DFT results

TaMo2N3 [P-6m2], under uniaxial strain of +2% in the [0001] direction; PBEsol; lattice constant a 2.840 Å; lattice constant c 17.45 Å; density 11.31 g/cm³; mean distance to the nearest neighbour 2.185 Å; shortest distance from N to its first shell of neighbours 2.168 Å; longest distance from N to its first shell of neighbours 2.221 Å
Cd3Se2Te [Cmc21], -1% biaxial strain in the (010) plane; PBEsol; lattice constant a 4.357 Å; lattice constant b 22.63 Å; lattice constant c 7.248 Å; density 5.788 g/cm³; mean distance to the nearest neighbour 2.655 Å; shortest distance from Cd to its first shell of neighbours 2.620 Å
PdCuAuSn [F-43m], pressure: 5 GPa; PBEsol; lattice constant a 6.285 Å; density 12.99 g/cm³; mean distance to the nearest neighbour 2.722 Å; mean distance from the Au site to its 8 nearest neighbours 2.722 Å
ordered Si0.5Sn0.5 [R3m], (0001)-plane biaxial strain: -1%; PBEsol; lattice constant a 4.171 Å; lattice constant c 42.11 Å; density 4.610 g/cm³; mean distance to the nearest neighbour 2.514 Å; shortest distance from Sn to its first shell of neighbours 2.570 Å; longest distance from Sn to its first shell of neighbours 2.803 Å
ordered Si1.5Sn0.5C [P3m1]; PBE; lattice constant a 3.512 Å; lattice constant c 9.012 Å; density 3.916 g/cm³; mean distance to the nearest neighbour 1.995 Å; shortest distance from Sn to its first shell of neighbours 2.204 Å; longest distance from Sn to its first shell of neighbours 2.204 Å
Cd5Hg2SeTe6 [Imm2]; r2SCAN; lattice constant a 4.603 Å; lattice constant b 32.20 Å; lattice constant c 6.486 Å; density 6.246 g/cm³; mean distance to the nearest neighbour 2.787 Å
Ba2SrTi3O9 [Amm2], (001)-plane biaxial strain: -1.5%; PBEsol; lattice constant a 3.876 Å; lattice constant b 5.523 Å; lattice constant c 17.00 Å; density 5.930 g/cm³; mean distance to the nearest neighbour 2.063 Å; shortest distance from O to its first shell of neighbours 1.872 Å
ordered InP0.5As0.5 [P3m1]; PBE; lattice constant a 4.285 Å; lattice constant c 7.044 Å; density 4.976 g/cm³; mean distance to the nearest neighbour 2.609 Å
TiWO5 [Pmc21]; PBEsol; lattice constant a 3.449 Å; lattice constant b 5.450 Å; lattice constant c 11.92 Å; density 4.620 g/cm³; mean distance to the nearest neighbour 1.810 Å
ordered Sn0.5Ge0.5Sb2Te4 [Cm]; PBEsol; lattice constant a 13.60 Å; lattice constant b 6.032 Å; lattice constant c 12.18 Å; density 6.260 g/cm³; mean distance to the nearest neighbour 2.882 Å; β of the conventional cell 115.5 °
Lu [P63/mmc], at 6 GPa; PBEsol; lattice constant a 3.333 Å; lattice constant c 5.194 Å; density 11.63 g/cm³; mean distance to the nearest neighbour 3.232 Å; shortest distance from Lu to its first shell of neighbours 3.232 Å; longest distance from Lu to its first shell of neighbours 3.333 Å; vs measured: Lu (P63/mmc) at ambient pressure: a = 3.505, c = 5.549 Å; Lu (α, hcp, P63/mmc) at ambient pressure: density 9.84 g/cm³ (293 K)
ordered MoTe1.75S0.25 [Cm], (001)-plane biaxial strain: -3%; rev-vdW-DF2; lattice constant a 27.73 Å; lattice constant b 3.381 Å; lattice constant c 6.094 Å; density 7.771 g/cm³; mean distance to the nearest neighbour 2.638 Å; shortest distance from S to its first shell of neighbours 2.429 Å
ordered Hf0.5Ti0.5Si0.5Ge0.5 [Pm]; PBEsol; lattice constant a 5.170 Å; lattice constant b 3.677 Å; lattice constant c 7.273 Å; density 8.391 g/cm³; mean distance to the nearest neighbour 2.545 Å; β of the conventional cell 110.6 °
VSnS4 [Cmmm], pressure: 1 GPa; PBEsol; lattice constant a 8.006 Å; lattice constant b 8.033 Å; lattice constant c 3.727 Å; density 4.128 g/cm³; mean distance to the nearest neighbour 2.369 Å; shortest distance from S to its first shell of neighbours 2.334 Å
Y2Al3BN6 [Cm], pressure: 4.5 GPa; PBE; lattice constant a 12.11 Å; lattice constant b 3.135 Å; lattice constant c 7.588 Å; density 4.081 g/cm³; mean distance to the nearest neighbour 1.828 Å; shortest distance from Al to its first shell of neighbours 1.836 Å
MgZn4S4Se [R3m], +1.5% uniaxial strain along [0001]; PBE; lattice constant a 3.901 Å; lattice constant c 49.11 Å; density 3.796 g/cm³; mean distance to the nearest neighbour 2.401 Å; shortest distance from Mg to its first shell of neighbours 2.489 Å; longest distance from Mg to its first shell of neighbours 2.506 Å
MoAg [Cmmm], (001)-plane biaxial strain: -1.6%; PBEsol; lattice constant a 3.661 Å; lattice constant b 3.684 Å; lattice constant c 4.575 Å; density 10.97 g/cm³; mean distance to the nearest neighbour 2.597 Å; shortest distance from Ag to its first shell of neighbours 2.597 Å
Janus SnSSe [P3m1]; PBE+D3(BJ); lattice constant a 3.754 Å; lattice constant c 5.907 Å; density 5.293 g/cm³; mean distance to the nearest neighbour 2.643 Å
Li3AlAs2Mo2O14 [P-1]; PBE; lattice constant a 5.258 Å; lattice constant b 5.483 Å; lattice constant c 9.589 Å; density 3.992 g/cm³; mean distance to the nearest neighbour 1.800 Å; shortest distance from Li to its first shell of neighbours 2.058 Å; vs measured: a = 5.213, b = 5.426, c = 9.474 Å (single crystal, 298 K, single-crystal X-ray diffraction, on the paper's own axes)
ordered Ge0.75Si1.25C [Pm], (100)-plane biaxial strain: +2.4%; r2SCAN; lattice constant a 4.769 Å; lattice constant b 3.072 Å; lattice constant c 11.45 Å; density 4.025 g/cm³; mean distance to the nearest neighbour 1.951 Å; shortest distance from Si to its first shell of neighbours 1.857 Å
V3Ni2Ge [Fd-3m]; PBE; lattice constant a 10.77 Å
HfWTi2O8 [Cmmm], -1% uniaxial strain along [100]; r2SCAN; lattice constant a 6.541 Å; lattice constant b 6.665 Å; lattice constant c 6.123 Å; density 7.292 g/cm³; mean distance to the nearest neighbour 1.976 Å; shortest distance from O to its first shell of neighbours 1.960 Å
Si2Bi2O [I4/mmm]; PBE; lattice constant a 5.363 Å; lattice constant c 10.67 Å; density 5.303 g/cm³; mean distance to the nearest neighbour 2.136 Å; shortest distance from O to its first shell of neighbours 1.648 Å; longest distance from O to its first shell of neighbours 1.648 Å
NiAs-type MoN [P63/mmc]; PBEsol; lattice constant a 2.831 Å; lattice constant c 5.646 Å; density 9.319 g/cm³; mean distance to the nearest neighbour 2.160 Å; shortest distance from N to its first shell of neighbours 2.160 Å; longest distance from N to its first shell of neighbours 2.160 Å; vs measured: MoN (hexagonal): density 9.2 g/cm³ (298 K)